Computed values

formula & space group & system & method & calculated band gap [eV] & lab value \\
\hline
ordered SnS$_{0.25}$Se$_{0.5}$Te$_{0.25}$ & Pm & - & PBE0 & 1.56 & - \\
GdC & Fm-3m & - & PW91 & 0.00 & - \\
NaCl-type cadmium(II) selenide & - & - & DFT (r2SCAN) & 0.00 & CdSe (P63mc): band gap = 1.75 eV (298 K) \\
NaAgCl2 & P4/mmm & 1 + 1 superlattice & PBE0@PBE & 3.60 & - \\
PbBi$_{2}$Te$_{4}$ & - & atomically thin sheet, two layers, parallel, Te over Te & hybrid DFT (HSE06) & 1.31 & - \\
ordered In$_{0.5}$Ga$_{0.5}$As$_{0.5}$P$_{0.5}$ & Pmm2 & 1 + 1 superlattice & PBE0@PBE & 1.37 & - \\
hafnium(IV) telluride & - & atomically thin sheet, two layers, parallel, Te over Hf & PBE+D3(BJ) & 0.00 & - \\
Sn4SSeTe2 & Pm & - & B3PW91 & 1.23 & - \\
aluminium nitride & F-43m & - & GW (G0W0@PBE) & 4.62 & band gap = 5.34 eV (zincblende) \\
GeSb$_{2}$STe$_{3}$ & - & atomically thin sheet, two layers, parallel, Te over Sb & rev-vdW-DF2 & 0.00 & - \\
ScAlN2 & C2/m & - & mBJ & 1.75 & - \\
titanium(IV) selenide & - & atomically thin sheet, two layers, turned 180°, Se over Se & DFT-LDA & 0.00 & - \\
Heusler Co$_{2}$MnSb & - & - & DFT (PBE) & 0.00 & - \\
MoSSe & - & sheet, two layers, turned 180°, S over Mo & DFT-LDA & 0.85 & - \\
potassium tantalum oxide & Pm-3m & - & DFT (PBE) & 2.11 & band gap = 3.5 eV (n-type) \\
MgCl2 & - & sheet & PBE+D3(BJ) & 6.07 & - \\
Fe$_{2}$Pt$_{4}$CuNi & Pmma & 2 + 2 superlattice & DFT (PBEsol) & 0.00 & - \\
ScRu$_{3}$C & Pm-3m & - & DFT (PBEsol) & 0.00 & - \\
ScSbSeTe2 & - & sheet, two layers, turned 180°, Se over a deeper Te & r²SCAN+rVV10 & 0.41 & - \\
ordered In$_{0.5}$Ga$_{0.5}$S & - & atomically thin sheet, two layers, parallel, S over a hollow & r²SCAN+D3(BJ) & 1.86 & - \\
Fe2SbTe & P-6m2 & - & hybrid DFT (HSE06) & 0.00 & - \\
Mg3Sn3S4Se2 & P2/c & 2 + 2 superlattice & DFT (PBE) & 0.73 & - \\
ordered Sc$_{0.25}$Al$_{0.25}$In$_{0.5}$N & P2/c & 2 + 2 superlattice & HSEsol & 2.80 & - \\
hcp titanium & - & - & DFT (PBEsol) & 0.00 & band gap = 0 eV (a metal, no gap) \\
WSSe & - & atomically thin sheet, two layers, parallel, S over a hollow & PBE+D3(BJ) & 0.97 & - \\
BaSrMn2O6 & P-6m2 & 1 + 1 superlattice & DFT (PBE) & 0.28 & - \\
alpha-moly disilicide & I4/mmm & - & LAK & 0.00 & - \\
Cd$_{2}$AsI & - & atomically thin sheet & rSCAN & 0.61 & - \\
GaSe & - & sheet & hybrid DFT (HSE06) & 2.97 & - \\
PbHgSe$_{2}$ & P3m1 & - & hybrid DFT (HSE06) & 0.79 & - \\
In$_{6}$P$_{5}$As & Cm & - & r²SCAN0 & 2.28 & - \\
ordered AlP$_{0.5}$Sb$_{0.5}$ & R3m & - & PW91 & 0.34 & - \\